crystal	space group	case	method	remark	result	observed
SnSe2 (stannic selenide)	I-42d, no. 122	(110) face, 22.3 Å thin film	DFT (r2SCAN)	-	E_vac − E_VBM 6.33 eV	-
GaAl5As6 (100) surface	C2/m, no. 12	6.7 Å thin film	DFT (LDA)	doubtful: it includes the strain energy of another functional's geometry	E_surf 0.79 J m-2	-
FeAlO3	R32	-	BLYP	-	highest spin magnetic moment among all atomic sites 3.702 μB	-
β-Ge3N4	P63/m	(0001) surface, 4.7 Å film	DFT-PBE	-	E_surf 2.00 J m-2	-
CdMg3O4	Amm2, no. 38	-	PBE0@PBE	-	theoretical bandgap energy 3.98 eV	-
Mg6AuAg	P4/mmm, no. 123	neutral Au vacancy, 32-atom supercell	DFT (LDA)	-	mean density of states in a window of roughly ±0.4 eV centred on EF 0.338 states/eV per atom	-
SnMoS4	Pmmn, no. 59	Br at the S position (next to 2 Mo and 1 Sn), 1 out of 16	PBE+D3(BJ)	-	unit-cell edge length a 3.360 Å; unit-cell edge length b 11.78 Å; unit-cell parameter c 6.260 Å; average bond length at the dopant site (3 nearest neighbors) 2.783 Å; volume change per atom 3.431 %	-
K2TiF6 (potassium hexafluorotitanate(IV))	P-3m1, no. 164	neutral F interstitial, 27 atoms per supercell, pure elements as reference	SevenNet-l3i5 (machine-learned potential)	-	ΔEf 0.41 eV	-
TaSiC2 (11-20) surface	P63mc, no. 186	4.8 Å thin film	DFT-PBE	-	WF 4.20 eV	-
BN (boron nitride)	P-6m2, no. 187	two-dimensional crystal, 3-layer slab	DFT (r2SCAN)	-	conduction band minimum below the vacuum level 0.97 eV	BN (cubic, F-43m): electron affinity -0.3 eV
MnSi2 (manganese disilicide)	I4/mcm, no. 140	(101) face, 7.2 Å thin film	DFT-PBE	doubtful	mean density of states in a window of roughly ±0.2 eV centred on EF 0.749 states/eV per atom	-
HfSn2	-	slab model of the (0001) surface, thickness ≈ 13 Å, In substituted for the outermost Sn	DFT-PBEsol	-	WF 3.90 eV	-
chalcopyrite MgSiAs2	I-42d	S substituting for As, 1 in 16	DFT-PBEsol	-	substitution energy E_sub 0.01 eV	-
Ga2NP (11-20) surface	R3m, no. 160	7.1 Å thin film	DFT-PBE	-	E_vac − E_VBM 5.31 eV	-
PbSrHfTiO6	Pmm2, no. 25	F at the O position (next to 2 Hf), 4.17% F substitution	DFT-PBEsol	-	unit-cell edge length a 5.621 Å; unit-cell edge length b 5.663 Å; unit-cell parameter c 4.162 Å; volume change per atom 0.721 %	-
HfSSe	P-3m1	sheet, 1 layer	PBE+D3(BJ)	-	cleavage energy Ecl 0.41 J m-2	-
Pb4SnSeTe4 (11-20) surface	R3m, no. 160	4.6 Å thin film	DFT-PBE	-	conduction band minimum below the vacuum level 3.63 eV	-
CoNi2PdGe2Si2	Pm	-	DFT-PBE	-	average bond length from Ni to its 10 closest atoms 2.571 Å; average bond length from Pd to its 10 closest atoms 2.657 Å	-
BaFe2PAs (100) surface	I4mm, no. 107	7.8 Å thin film	DFT-PBE	doubtful	E_surf 1.33 J m-2	-
RbKZn2F6	Fm-3m, no. 225	-	r2SCAN+D3(BJ)	-	KZnF3–RbZnF3 mixing energy (Pm-3m endmembers as reference) 2.089 meV atom⁻¹	-
MnSb (manganese monoantimonide)	P63/mmc, no. 194	(11-20) face, 4.0 Å thin film	DFT-PBEsol	-	mean nearest-neighbour (NN) spacing 2.600 Å; slab thickness between the outermost nuclei 2.770 Å; shortest interatomic distance 2.600 Å	-
rutile hafnium dioxide (001) surface	P42/mnm, no. 136	4.9 Å thin film	DFT-PBE	-	E_vac − E_VBM 4.75 eV	-
BeZnSnGeP4 (100) surface	I-4, no. 82	8.1 Å thin film	DFT-PBEsol	-	conduction band minimum below the vacuum level 4.30 eV	-
AlGaPAs	Cm, no. 8	-	DFT-PBE	-	ρ 3.789 g/cc; mean nearest-neighbour (NN) spacing 2.412 Å; unit-cell edge length a 6.866 Å; unit-cell edge length b 11.89 Å; unit-cell parameter c 6.526 Å; conventional unit-cell parameter β 90.00 °	-
YAlO3	R-3c	-	DFT (r2SCAN)	-	theoretical bandgap energy 5.69 eV	-
TaIrSi	Pnma, no. 62	Ni at the Ir position, 1 out of 8	DFT-PBEsol	-	substitution energy E_sub 0.46 eV	-
vacancy-ordered double perovskite cesium hexachlorostannate(IV)	-	-	HSE06@PBE	-	theoretical bandgap energy 3.99 eV	optical gap 4.4 eV (cubic vacancy-ordered perovskite, powder, optical absorption)
Ni2Cu3	Immm	(001) surface, 6.2 Å film	optB88-vdW	doubtful: the run may have ended in a false, metastable or unconverged electronic or spin state	WF 5.01 eV	-
In2Ga3Sb5	C2, no. 5	neutral In on the Ga site (site 1 of 2), 30-atom supercell	DFT (r2SCAN)	-	average displacement of first-nearest-neighbor atoms away from the defect site 0.135 Å; maximum change in position of a host atom 0.142 Å	-
LaYGeI2	R3m, no. 160	two-dimensional crystal, 2-layer slab	PBE+D3(BJ)	-	cleavage energy Ecl 0.26 J m-2	-
Co2NiAl	I4/mmm	(100) surface, 5.3 Å film	DFT-PBE	-	net spin moment 0.81 Bohr magnetons per atom	-
Lu3ScOs8	P3m1, no. 156	-	PET-OMat-S (machine-learned potential)	-	E_f -0.39 eV/atom	-